At the HSE06 level, SrPt3Ga2 [P6/mmm] (remark: without LO-TO splitting) shows a highest zone-center phonon frequency of 241 cm⁻¹.

At the PBEsol+D3(BJ) level, CuIn3P2Te2 [P-4m2] (remark: doubtful: it includes the strain energy of another functional's geometry) shows a formation energy of -0.13 eV per atom.

At the HSE06 level, Lu3AuO6 [#2] shows a formation energy of -2.79 eV per atom.

At the HSE06 level, SiO2 [#9] shows a calculated band gap of 7.53 eV. In the lab, SiO2 (P3221) shows an optical gap of 8.5 eV (the onset of absorption, not the exciton's peak, at 80 K, by optical absorption, on a single crystal).

At the r2SCAN level, LaLuO3 [P-6m2] shows a lowest optical phonon at the zone centre (negative if imaginary) of 82.75 cm⁻¹, a mean lattice thermal conductivity at 300 K of 11.80 W/(m K), a lattice thermal conductivity across the c axis at 300 K of 9.484 W/(m K), a lattice thermal conductivity along the c axis at 300 K of 16.42 W/(m K) and a mean lattice thermal conductivity at 300 K with a single isotope of each element of 11.80 W/(m K).

At the MACE-MPA-0 (machine-learned potential) level, Cu4GaAl3 [#123] (remark: without LO-TO splitting) shows a highest zone-center phonon frequency of 345 cm⁻¹.

At the PBEsol level, In4GaN2Sb3 [#160] shows a volume of 24.8 Å³ per atom.

At the r2SCAN level, Nb3FeRh2 [#123] (remark: doubtful) shows a formation energy of -0.26 eV per atom.

At the AM05 level, A15 Mo3Ir (at 7.5 GPa) shows a density of states within about 0.2 eV of the Fermi level of 1.060 states/eV per atom.

According to vdW-DF, MgHg2O3 [P3m1] has a volume of 16.8 Å³ per atom.

According to PBEsol, CsK2Br3 [#71] has a static dielectric constant of 6.4.

At the BEEF-vdW level, NbVW [#164] (+1.8% shear strain between [0001] and [1-100]) shows a density of states within about 0.2 eV of the Fermi level of 1.167 states/eV per atom, an energy relative to the unstrained cell of 0.797 meV/atom and a shear stress of 0.982 GPa.

At the PBEsol level, HfZrCB [#123] shows a density of states within about 0.2 eV of the Fermi level of 0.351 states/eV per atom, a mean Fermi velocity of 6.816 10⁵ m/s, a shear modulus (Hill average) of 132.8 GPa, a Young's modulus (Hill average) of 328.3 GPa, an elastic constant C11 of 367.9 GPa and an elastic constant C12 of 163.7 GPa.

According to PET-OMat-S (machine-learned potential), VTaO4 [F222] (remark: not the ground state) has a shear modulus (Hill average) of 60.47 GPa, a Young's modulus (Hill average) of 162.4 GPa, a highest zone-centre vibration of the computed cell of 885.0 cm⁻¹, a Poisson's ratio (Hill average) of 0.343, a longitudinal speed of sound in a polycrystal of 6.279 km/s and a transverse speed of sound in a polycrystal of 3.072 km/s.

At the PBEsol level, BeCdZn2Se4 [#8] shows a bulk modulus of 63 GPa.

At the r2SCAN level, stannite Cu2HgSiTe4 shows a volume of 28.0 Å³ per atom.

At the PBEsol level, HfSnO4 [#119] (+0.8% biaxial strain in the (110) plane) shows a volume of 13.9 Å³ per atom.

According to HSE06, Cs2ThI2Br4 [#12] (remark: doubtful: it includes the strain energy of another functional's geometry) has an energy of mixing from Cs2ThI6 and Cs2ThBr6 in the P-3m1 structure of 1.035 meV/atom.

At the vdW-DF3-opt1 level, BeZn3S4 [#121] (remark: doubtful: it includes the strain energy of another functional's geometry) shows a formation energy of -0.98 eV per atom.

According to PBEsol, Cs2CaCd2S4 [#12] (remark: without LO-TO splitting) has a highest zone-center phonon frequency of 293 cm⁻¹.

At the PBEsol level, Mg4ZnSn [P4/mmm] shows a resistivity times mean free path, ρλ (in the basal plane) of 16.10 10⁻¹⁶ Ω m², a resistivity times mean free path, ρλ (along c) of 18.04 10⁻¹⁶ Ω m², a Poisson's ratio (Hill average) of 0.259, a longitudinal speed of sound in a polycrystal of 4.746 km/s, a transverse speed of sound in a polycrystal of 2.706 km/s and an elastic Debye temperature of 311.5 K.

According to r2SCAN, CoAl4 [#139] has a resistivity times mean free path, ρλ (along c) of 11.52 10⁻¹⁶ Ω m².

At the PBEsol level, Ca2Ge2PAs3 [C2] shows a formation energy of -0.49 eV per atom.

At the PET-MAD-S 1.6 (machine-learned potential) level, InCdF3 [#221] shows a formation energy of -2.16 eV per atom.